When La$_4$O$_4$SeS (P-3m1, trigonal) is calculated with DFT (r2SCAN), the formation energy is -3.43 eV per atom.
We ran PBEsol, harmonic on K$_4$OI$_2$ (I4/mmm, tetragonal) (element: K) and found that its frequency of the lowest optical phonon at the zone's centre by PBEsol (negative if imaginary) is 41 cm⁻¹, its highest phonon at Γ without the LO shift by PBEsol is 280 cm⁻¹, its lowest phonon among the waves that double the cell (negative if imaginary) by PBEsol is 15 cm⁻¹, its most imaginary phonon (negative, or 0 if there is none) by PBEsol is 0 cm⁻¹, its top of the phonon spectrum by PBEsol is 325 cm⁻¹ and its mean phonon frequency by PBEsol is 111 cm⁻¹.
When MgCu2-type LaAl$_2$ is calculated with anisotropic Eliashberg theory in PBEsol, the superconducting temperature by anisotropic Eliashberg theory is 3.0 K. Experiment gives it a superconducting temperature of 3.3 K (approximate value).
We ran hybrid DFT (HSE06) on Zn$_3$TeO$_6$ (R3, rhombohedral) and found that its volume is 10.8 Å³ per atom. Measurements on Zn3TeO6 (C2/c) find a volume of 11.32 Å³/atom (293 K, diffraction).
We ran hybrid DFT (HSE06) on CsClO$_3$ (R3m, rhombohedral) and found that its theoretical least direct gap is 6.99 eV.
We ran DFT (PBEsol) on BaPtGe$_3$ (I4mm, tetragonal) and found that its product of λ and the phonons' mean square energy is 98 meV² and its logarithmic mean energy of the phonons that couple is 14.3 meV.
When Y$_5$RuGa (P-1, triclinic) is calculated with r²SCAN, from the Fermi surface, the mean plasma frequency is 1.52 eV.
We ran r²SCAN+rVV10, for the best-conducting or the mean polarisation on CaPtN (Amm2) and found that its energy of the lowest plasmon for the best-conducting or the mean polarisation is 4.04 eV.
When Ba$_2$SrHg$_2$ (P4/mbm, tetragonal) is calculated with DFT (r2SCAN), the largest atomic moment is 0.11 μB, the magnetisation is 0.04 T and the size of the spin polarisation at Fermi level is 12 %.
When InGeS (R-3m, rhombohedral) is calculated with r²SCAN+rVV10, the density is 4.81 g/cm³, the energy above competing phases is 23 meV/atom and the cohesive energy is 3.72 eV/atom.
When double perovskite Sr$_2$NdTaO$_6$ is calculated with r²SCAN, of the electrons alone, at long wavelengths, the refractive index is 2.028 and the birefringence is 0.016.
We ran r²SCAN+rVV10 on SnO (Cmce, orthorhombic) and found that its theoretical band gap is 1.64 eV. Experiment gives SnO (P4/nmm) a band gap of 0.7 eV.
We ran hybrid DFT (HSE06) on SrZnPH (P4/nmm) and found that its theoretical band gap is 1.61 eV.
When rock-salt SrTe (Fm-3m, cubic) is calculated with r²SCAN+rVV10, the density-of-states mass of the electrons is 0.91 mₑ, the electron mass in the lightest direction is 0.36 mₑ, the electron mass in the heaviest direction is 0.36 mₑ, the electrons' distance to the next band at their edge is 2.47 eV, the density-of-states mass of the holes is 1.31 mₑ and the hole mass in the lightest direction is 0.65 mₑ.
When NiAs-type ScTe (P6$_3$/mmc, hexagonal) is calculated with DFT (r2SCAN), the density is 5.58 g/cm³, the energy above competing phases is -12 meV/atom, the cohesive energy is 4.49 eV/atom and the states at Fermi level is 0.69 per eV per atom. Experiment gives it a density of 5.65 g/cm³ (hexagonal, 298 K).
We ran G0W0 with spin-orbit coupling on BiRhO3 (Pnma) and found that its theoretical band gap is 1.19 eV. In experiments on it, the band gap is 1.3 eV (powder, diffuse reflectance).